Simulation summary

Compound, Space group, Method, Remark, Computed E_gap [eV], measured
monoclinic Ba2InSe4, P21/c, hybrid DFT (HSE06), -, 2.01, -
cubic In31GaN32, Pm-3m, r²SCANh, -, 1.09, -
rock-salt thallium monoiodide, -, hybrid DFT (HSE06), -, 2.61, TlI (Cmcm): band gap = 2.79 eV
monoclinic In8GeSi7O28, Cm, B3LYP, -, 4.70, -
trigonal silver thioaluminate, P3m1, HSEsol, -, 2.84, "AgAlS2 (I-42d): band gap = 3.13 eV (single crystal, room-temperature gap)"
rhombohedral Cu24Ta8Se31S, R3m, r²SCANh, -, 2.41, -
Mg3PtAl3Ge2, P-62m, DFT (r2SCAN), -, 0.00, -
perovskite thulium cobaltite, -, hybrid DFT (HSE06), 4f levels left out, 3.25, -
rhombohedral GeSb2Se4, R-3m, G0W0 with spin-orbit coupling, -, 0.41, -
PbSn7, P-43m, DFT (r2SCAN), -, 0.00, -
cubic NbSi, Fm-3m, DFT (r2SCAN), -, 0.00, -
ThAg2Cd, Fm-3m, DFT (r2SCAN), -, 0.00, -